Simulation summary

CdSn2ZnO4 (Pmm2), under 3 GPa; r²SCAN+D3(BJ); a-axis length 5.394 Å; b lattice parameter 5.460 Å; unit-cell edge length c 4.168 Å; density ρ 6.482 g/cm³; average nearest-neighbor distance 2.067 Å; smallest first-neighbour distance of tin 2.162 Å
MgLaYO4 (I4mm), at 2 GPa; MS2; effective mass of electrons 0.53 mₑ
HfWO5 (I4mm); revPBE; V/N 19.9 Å³ per atom
CdSnAs2 (P-4m2); revPBE; calculated VBM–CBM gap 0.00 eV; vs measured: CdSnAs2 (I-42d): band gap 0.26 eV
ThCo2Ge2 (P4/nmm), moments aligned ferromagnetically; PBEsol; calculated VBM–CBM gap 0.00 eV
HfWSi (P3m1); WC; ΔHf 0.03 eV atom⁻¹
TaMo2CrN4 (P3m1), under 3 GPa; MACE-MPA-0 (machine-learned potential); V/N 9.9 Å³ per atom
NaCoCrO4 (Pmmn); r2SCAN; net spin moment 0.29 μ_B/atom